formula; space group; case; method; remark; result; experiment
Ag₂ZnGeS₂Se₂; Fmm2; -; r²SCAN; -; average volume per atom 23.1 Å³ per atom; -
Bi2InSbTe6; Pm; -; HSE06; doubtful: it includes the strain energy of another functional's geometry; formation enthalpy -0.24 eV per atom; -
PdSn₄; Ccce; ε_biax = +3% in the (001) plane; PBEsol; -; ⟨σ∥⟩ (tension positive) 2.231 GPa; -
Pb₂OPo; P4/nmm; -; PET-MAD-S 1.6 (machine-learned potential); -; lowest zone-center optical phonon frequency (negative if imaginary) -135.7 cm⁻¹; -
stannite-type Cu₂ZnSiTe₄; -; ε_biax = +3% in the (110) plane; PBEsol; -; "strain energy per atom 14.95 meV per atom; ⟨σ∥⟩ (tension positive) 3.047 GPa"; -
ordered Sn₀.₅Ge₀.₅; C2/m; -; revTPSS; -; mean density of states in a window of roughly ±0.2 eV centred on EF 0.445 states/eV per atom; -
SrCaPb₂S₄; Imma; -; PBEsol; -; average volume per atom 25.3 Å³ per atom; -
Ag₁₂CuIn₃; P4/mmm; ε_[110] = +2.4%, uniaxial; PET-OMAD-S (machine-learned potential); -; "strain energy per atom 2.030 meV per atom; uniaxial stress (tension positive) 1.376 GPa"; -
Mo₂Cr₂C₃; C2/m; -; SevenNet-l3i5 (machine-learned potential); -; "arithmetic mean of the Voigt and Reuss shear moduli 66.79 GPa; E_Hill 171.6 GPa; ν_VRH 0.284; longitudinal sound speed in the polycrystalline material 5.545 km s⁻¹; isotropic aggregate VS 3.044 km s⁻¹; elastic Debye temperature θD 455.3 K"; -
Fe₂Ni; Immm; ε_biax = -1% in the (010) plane; PBEsol; -; "mean density of states in a window of roughly ±0.2 eV centred on EF 0.866 states/eV per atom; mean Fermi velocity ⟨vF⟩ 3.027 10⁵ m/s; spin polarization P close to the Fermi level -42.14 %; largest local magnetic moment (spin contribution) 2.535 Bohr magnetons; strain energy per atom 0.662 meV per atom; ⟨σ∥⟩ (tension positive) -0.834 GPa"; -
Ba₃Mg₂Cu₂As₄; P-3m1; under uniaxial strain of +2% in the [11-20] direction, other dimensions fixed; PBEsol; -; calculated direct gap Eg,dir 0.466 eV; -
SrPtAg₄; P-6m2; -; r²SCAN; -; formation enthalpy -0.30 eV per atom; -
ScPt₆Cd; P4/mmm; same cell size and shape as ScPt₆Zn; PBEsol; -; "mean density of states in a window of roughly ±0.2 eV centred on EF 0.782 states/eV per atom; arithmetic mean of the Voigt and Reuss shear moduli 105.4 GPa; E_Hill 280.3 GPa; elastic constant C11 375.3 GPa; elastic constant C12 217.9 GPa; elastic constant C13 230.2 GPa"; -
ordered GeS₁.₅Te₀.₅; P3m1; -; LDA; -; average volume per atom 20.4 Å³ per atom; -
thortveitite-type Sc₂Ge₂O₇; -; P = 6 GPa; CHGNet 0.3.0+D3(BJ) (machine-learned potential); -; average volume per atom 12.0 Å³ per atom; -
BiInCl6; R-3; -; vdW-DF-cx; -; formation enthalpy -1.24 eV per atom; -
Pd6Cu2Zn; Fmmm; -; PBEsol; without LO-TO splitting; highest Γ-point phonon frequency 227 cm⁻¹; -
CsCl-type SrTe; -; P = 1 GPa; TPSS; -; "orientationally averaged effective hole mass (harmonic average) 0.268 m_e; median ħω of optical transitions 4.319 eV"; -
In₇GaSe₄S₄; P3m1; P = 0.5 GPa; rev-vdW-DF2; -; conduction-band effective mass 0.10 m_e; -
Mn₂Ir₃Zn; P4/mmm; -; PBEsol; not the ground state; formation enthalpy -0.17 eV per atom; -
Pd₅S₅O₃; Cm; -; r²SCAN; -; average distance from the Pd site to the atoms in its nearest-neighbour shell 2.285 Å; -
Cr₂ZnN; P6₃/mmc; -; PET-OMat-S (machine-learned potential); doubtful: it relaxed to a cell whose proportions differ from the given one's by over 8%; "elastic constant C44 86.77 GPa; ν_VRH 0.252; longitudinal sound speed in the polycrystalline material 5.843 km s⁻¹; isotropic aggregate VS 3.363 km s⁻¹; elastic Debye temperature θD 496.9 K"; -
Hf₂NbSnS₈; P2/m; -; BEEF-vdW; -; calculated energy band gap 0.00 eV; -
NaLuRhSb; P-42m; -; PBE0-1/3; doubtful: the k-mesh, or the interpolation on it, may be too coarse; calculated energy band gap 0.75 eV; -
C₁₈H₁₈Br₂N₂O₂; P-1; P = 1 GPa; mTASK; -; calculated energy band gap 4.36 eV; -
AgCuCd₄; C2/m; -; HSE06; -; mean density of states in a window of roughly ±0.2 eV centred on EF 0.193 states/eV per atom; -
Ba₃FeSn₂O₉; P-3m1; P = 10 GPa; HSE06; -; largest local magnetic moment (spin contribution) 3.737 Bohr magnetons; -
ZrSeHBr; R3m; -; rev-vdW-DF2; -; "elastic constant C33 42.15 GPa; elastic constant C44 9.62 GPa; ν_VRH 0.245; orientationally averaged effective hole mass (harmonic average) 0.735 m_e"; -
TiTaAl₆; C2/m; -; PET-OMat-S (machine-learned potential); -; "arithmetic mean of the Voigt and Reuss shear moduli 83.35 GPa; E_Hill 202.3 GPa; ν_VRH 0.214; longitudinal sound speed in the polycrystalline material 6.703 km s⁻¹; isotropic aggregate VS 4.044 km s⁻¹; elastic Debye temperature θD 529.3 K"; -
Al4CN2Se; I-42m; -; SevenNet-l3i5 (machine-learned potential); -; formation enthalpy -0.76 eV per atom; -
Ni₅S; P-1; same cell size and shape as Pd₅S; PBEsol; doubtful: the cells may differ in a second way, such as a distortion that only some of them made, so their differences needn't come from the stated change; "mean density of states in a window of roughly ±0.2 eV centred on EF 1.716 states/eV per atom; spin polarization P close to the Fermi level -43.82 %; largest local magnetic moment (spin contribution) 0.491 Bohr magnetons"; -
TeO3; R-3c; -; PBEsol; -; average volume per atom 11.7 Å³ per atom; volume 11.27 Å³/atom (diffraction)